Computed values

YCuMo2O8 in P-1 / MACE-MPA-0 (machine-learned potential) / bulk modulus: 78 GPa
Au3Cu2 in No. 12 / r²SCAN+SOC / density of states within about 0.4 eV of the Fermi level: 0.283 states/eV per atom
IrB in P-6m2 / HSE06 / volume: 11 Å³ per atom
ordered GaP0.2Sb0.8 in No. 160 / PBEsol (remark: without LO-TO splitting) / top optical phonon: 336 cm⁻¹
AuTi3 in No. 139 / rev-vdW-DF2 / volume: 17 Å³ per atom [observed: AuTi3 (Pm-3m): volume 17.83 Å³/atom (diffraction)]
GaN4Sb3 in No. 156 / N12 / volume: 15 Å³ per atom
Cl6Fr2NaTl3 in No. 38 / PBEsol (remark: without LO-TO splitting) / top optical phonon: 201 cm⁻¹
Ni2Ta in No. 65 / PBEsol / volume: 13 Å³ per atom [observed: Ni2Ta (I4/mmm): volume 13.11 Å³/atom (diffraction)]
tetradymite-type Bi2Te2Se in R-3m, +3% uniaxial strain along [1-100] / PBE0 / calculated band gap: 1.0 eV [observed: unstrained Bi2Te2Se (R-3m): band gap 0.3 eV]
GeMg2O10Si3 in No. 2 / PBEsol / volume: 10 Å³ per atom
Nb2Pd in No. 12 / r2SCAN / density of states within about 0.4 eV of the Fermi level: 0.732 states/eV per atom
Cu4GeHg2S8Si in No. 6 / r2SCAN / mean distance from Si to its 4 nearest neighbours: 2.151 Å / mean distance from Ge to its 4 nearest neighbours: 2.247 Å
CCuNO in No. 11 / mBJ (remark: doubtful) / hole mass (harmonic mean over directions): 2.005 m_e
Ti3RuCu4 in P4/mmm / PBEsol / energy of formation: -0.3 eV per atom
BaCaSn in No. 62 / LDA / energy of formation: -0.8 eV per atom
AlAs3In5P3 in No. 156 / HSEsol / calculated band gap: 0.9 eV